DFT results

Crystal, Symmetry, System, Theory, Remark, Largest spin moment on one atom [μB], experimental value
Zn2Cr3AlSe8, #166, -, HSE12, -, 3.159, -
K2CuO2, -, "thin (110)-oriented layer, approximately 11 Å thick, indexed in the ordered unit cell, with Hg on the outermost Cu sites", TM, -, 0.366, -
(10-10)-oriented Sn2NiF6 surface, #147, d_slab = 10.1 Å, hybrid DFT (HSE06), -, 1.779, -
3R-silver nickelate, -, -, hybrid DFT (HSE06), -, 1.200, "AgNiO2 (2H delafossite, charge-ordered tripled cell, P6322): ordered moment 1.552 μB (for Ni, 4 K, neutron powder diffraction)"
SrAgCrTe3, #11, -, DFT (LDA), -, 3.195, -
Ni2AlO4, I41/amd, "Si substituting for Al, 1 in 4", HISS, "doubtful: the run may have ended in a false, metastable or unconverged electronic or spin state", 1.592, -
UNI, -, freestanding sheet, LDA+U, -, 1.579, -
(11-20)-oriented PtNiF2 surface, #166, d_slab = 8.4 Å, optB86b-vdW, -, 1.648, -